{"formula": "InCuTiMg", "case": "(110)-cut slab, thickness t ≈ 11 Å", "xc": "HSEsol", "mean density of states in a window of roughly ±0.2 eV centred on EF [states/eV per atom]": 0.689}
{"formula": "AgYSrSe3", "sg": "P2_1/m", "case": "neutral Ag-on-Sr antisite, 24-atom supercell, referenced to the pure elements", "xc": "DFT-HSE06", "remark": "doubtful: it includes the strain energy of another functional's geometry", "E_f [eV]": 5.23}
{"formula": "RuRb2I6", "sg": "Fm-3m", "case": "(111) surface plane, 6.4 Å slab", "xc": "DFT-r2SCAN", "specific surface energy [J/m²]": 0.07}
{"formula": "Rh4RuHf5", "case": "(110)-cut slab, thickness t ≈ 9 Å", "xc": "DFT-HSE06", "mean density of states in a window of roughly ±0.2 eV centred on EF [states/eV per atom]": 0.365}
{"formula": "Al2Ti", "sg": "I4_1/amd", "case": "Zr substituting for Ti, 1/8 substitution", "xc": "DFT-r2SCAN", "mean density of states in a window of roughly ±0.4 eV centred on EF [states/eV per atom]": 0.407}
{"formula": "A15 trimolybdenum silicide", "sg": "Pm-3n", "case": "Ca substituting for Mo, 1/24 substitution", "xc": "PET-MAD-S 1.6 (machine-learned potential)", "substitution energy E_sub [eV]": 2.57}
{"formula": "AuZr8", "sg": "I4/mmm", "case": "(001) surface plane, 8.4 Å slab", "xc": "EV93", "mean density of states in a window of roughly ±0.2 eV centred on EF [states/eV per atom]": 1.028}
{"formula": "magnesium metavanadate", "sg": "C2/m", "xc": "DFT-r2SCAN", "remark": "doubtful: this method may have relaxed the cell to another structure than the given one", "volume [Å³ per atom]": 12.9, "experiment": "volume = 11.28 Å³/atom (diffraction)"}
{"formula": "HgMgI2", "case": "(11-20)-cut slab, ~8 Å thick, indexed on the ordered crystal's axes, outermost I replaced by Cl", "xc": "rMS-RPBEl", "electron affinity (EA) [eV]": 2.64}
{"formula": "alpha-silver gallium oxide", "sg": "R-3m", "case": "Sb substituting for Ag, 1/7 substitution", "xc": "DFT-PBEsol", "remark": "doubtful", "substitution energy E_sub [eV]": 0.15}
{"formula": "Nb2TiZnO8", "sg": "P2", "case": "Cd substituting for Zn, 1/4 substitution", "xc": "HISS", "calculated largest energy gap near the Fermi level [eV]": 4.995, "calculated energy separation between the highest filled and lowest empty states [eV]": 4.995}
{"formula": "C14N2H6SeS", "sg": "P1", "xc": "PET-OMat-S+D3(BJ) (machine-learned potential)", "volume [Å³ per atom]": 11.1}